We ran PBEsol on NbRu2Pt (Fm-3m) and found that its crystal density is 13.68 g/cc, its mean NN distance is 2.684 Å, its unit-cell edge length a is 6.197 Å and its average Pt-site bond length (8 nearest neighbors) is 2.684 Å.
When Nb2MgSe6 (No. 136) is calculated with PBE, the crystal density is 5.086 g/cc, the mean NN distance is 2.547 Å, the unit-cell edge length a is 6.348 Å, the length of lattice vector c is 11.08 Å and the average Se-site bond length (3 nearest neighbors) is 2.617 Å.
When PdIrSi2 (No. 25) is calculated with PBEsol, the crystal density is 10.79 g/cc, the mean NN distance is 2.444 Å, the unit-cell edge length a is 3.009 Å, the unit cell dimension b is 3.598 Å, the length of lattice vector c is 5.042 Å and the average Pd-site bond length (12 nearest neighbors) is 2.731 Å.
We ran r²SCAN on Au3Y3Sb4 (No. 220) (+1.2% (001) biaxial strain) and found that its crystal density is 9.058 g/cc, its mean NN distance is 2.863 Å, its smallest first-neighbour distance of antimony is 2.784 Å, its longest Sb–neighbour distance in the first coordination sphere is 2.804 Å and its strain perpendicular to the (001) plane is -0.954 %. In experiments on unstrained Au3Y3Sb4 (I-43d), the density is 9.35 g/cm³ (directly measured density).
When LuScO3 (No. 164) is calculated with PBEsol, the crystal density is 7.719 g/cc, the mean NN distance is 2.148 Å, the unit-cell edge length a is 3.454 Å, the length of lattice vector c is 11.16 Å and the average Sc-site bond length (7 nearest neighbors) is 2.228 Å.
When In3Mg2As3 (No. 99) is calculated with PBEsol, the crystal density is 5.927 g/cc, the mean NN distance is 2.939 Å, the unit-cell edge length a is 4.376 Å, the length of lattice vector c is 9.040 Å and the average Mg-site bond length (12 nearest neighbors) is 3.147 Å.
When Sn3S2Se (No. 164) is calculated with PBEsol, the crystal density is 5.632 g/cc, the mean NN distance is 2.892 Å, the unit-cell edge length a is 4.111 Å, the length of lattice vector c is 10.05 Å and the average Sn-site bond length (6 nearest neighbors) is 2.906 Å.
When BiCa3PO8 (No. 160) is calculated with PBEsol, the crystal density is 4.583 g/cc, the mean NN distance is 1.873 Å, the unit-cell edge length a is 5.723 Å, the length of lattice vector c is 18.71 Å and the average Bi-site bond length (4 nearest neighbors) is 1.955 Å.
We ran r²SCAN on magnesium oxide (MgO) (No. 136) and found that its crystal density is 2.722 g/cc, its mean NN distance is 1.949 Å, its unit-cell edge length a is 5.490 Å, its length of lattice vector c is 3.263 Å and its average Mg-site bond length (4 nearest neighbors) is 1.970 Å. Measurements on MgO (periclase, cubic, Fm-3m) find a density of 3.6 g/cm³.
When PbSrRu2O6 (Imm2) is calculated with PBEsol, the crystal density is 8.189 g/cc, the mean NN distance is 2.082 Å, the unit-cell edge length a is 5.507 Å, the unit cell dimension b is 7.781 Å, the length of lattice vector c is 5.612 Å and the average Pb-site bond length (12 nearest neighbors) is 2.780 Å.
We ran rev-vdW-DF2 on In3B3N5P (P-6m2) and found that its crystal density is 4.586 g/cc, its mean NN distance is 1.915 Å, its unit-cell edge length a is 3.228 Å, its length of lattice vector c is 19.18 Å and its average In-site bond length (3 nearest neighbors) is 1.966 Å.
When SnSiTe2F2 (Pmn21) is calculated with rev-vdW-DF2, the crystal density is 4.551 g/cc, the mean NN distance is 2.218 Å, the unit-cell edge length a is 4.267 Å, the unit cell dimension b is 10.44 Å, the length of lattice vector c is 7.207 Å and the average distance from the Te site to its first coordination shell is 2.690 Å.
We ran PBEsol on InTiLa2O6 (No. 123) and found that its crystal density is 6.847 g/cc, its mean NN distance is 2.132 Å, its unit-cell edge length a is 4.039 Å, its length of lattice vector c is 7.976 Å and its average In-site bond length (6 nearest neighbors) is 2.048 Å.
We ran PBEsol on wolframite-type gallium tantalate and found that its crystal density is 8.183 g/cc, its mean NN distance is 1.933 Å, its unit-cell edge length a is 4.600 Å, its unit cell dimension b is 5.582 Å, its length of lattice vector c is 4.973 Å and its β (conventional cell) is 90.49 deg. As measured, it has a = 4.593, b = 5.569, c = 4.965 Å (298 K, synchrotron powder XRD, on the paper's own axes).
When L10 PtCo (No. 123) (ferromagnetic (110) sheets with alternating magnetization) is calculated with PBEsol, the crystal density is 16.82 g/cc and the mean NN distance is 2.589 Å. In experiments on PtCo (phase not stated), the density is 15.7 g/cm³ (X-ray density).
We ran r²SCAN on ordered Hg0.5Mg0.5Se (No. 160) and found that its crystal density is 5.702 g/cc, its mean NN distance is 2.603 Å, its unit-cell edge length a is 4.303 Å, its length of lattice vector c is 20.86 Å and its minimum pair distance r_min around Hg sites is 2.665 Å.
We ran PBE on H2NiSeO5 (No. 15) and found that its crystal density is 3.767 g/cc, its mean NN distance is 1.494 Å, its unit-cell edge length a is 6.957 Å, its unit cell dimension b is 8.146 Å, its length of lattice vector c is 7.630 Å and its β (conventional cell) is 116.4 deg. Experimentally, it has a density of 3.932 g/cm³ (298 K, X-ray density, X-ray powder diffraction).
We ran LDA on Zr2LaNaO6 (No. 225) and found that its crystal density is 5.418 g/cc, its mean NN distance is 2.204 Å, its unit-cell edge length a is 8.142 Å and its minimum pair distance r_min around Zr sites is 2.036 Å.
When In2B4N3P3 (No. 156) is calculated with rev-vdW-DF2 (remark: doubtful: the cells may differ in a second way, such as a distortion that only some of them made, so their differences needn't come from the stated change), the crystal density is 4.109 g/cc, the mean NN distance is 1.968 Å, the length of lattice vector c is 21.88 Å and the average distance from the In site to its first coordination shell is 2.231 Å.
We ran PBE on SnMgAs2 (No. 46) and found that its crystal density is 5.280 g/cc, its mean NN distance is 2.763 Å, its unit-cell edge length a is 6.005 Å, its unit cell dimension b is 7.812 Å, its length of lattice vector c is 7.853 Å and its average distance from the As site to its first coordination shell is 3.029 Å.
We ran PBE on TaNb3N4 (Pmm2) and found that its crystal density is 9.783 g/cc, its mean NN distance is 2.225 Å, its unit-cell edge length a is 2.912 Å, its unit cell dimension b is 2.913 Å, its length of lattice vector c is 10.32 Å and its average N-site bond length (6 nearest neighbors) is 2.239 Å.
When lanthanum dititanate pyrochlore (uniaxial [110] strain of -1.5%) is calculated with PBE, the crystal density is 5.637 g/cc, the mean NN distance is 2.067 Å, the smallest first-neighbour distance of titanium is 1.978 Å, the longest Ti–neighbour distance in the first coordination sphere is 2.011 Å and the average strain perpendicular to the loading direction is 0.430 %. Experiment gives unstrained La2Ti2O7 (monoclinic layered perovskite, P21) a density of 5.78 g/cm³ (theoretical density from unit cell).
When indium monoselenide (InSe) (No. 58) is calculated with PBEsol, the crystal density is 6.301 g/cc, the mean NN distance is 2.646 Å, the unit-cell edge length a is 4.472 Å, the unit cell dimension b is 11.06 Å, the length of lattice vector c is 4.132 Å and the average Se-site bond length (3 nearest neighbors) is 2.691 Å. In experiments on InSe (phase not stated), the density is 5.55 g/cm³.
When ordered CdSe0.5Te0.5 (No. 166) is calculated with PBEsol, the crystal density is 7.331 g/cc, the mean NN distance is 2.868 Å, the unit-cell edge length a is 4.075 Å, the length of lattice vector c is 20.39 Å and the average Cd-site bond length (6 nearest neighbors) is 2.904 Å.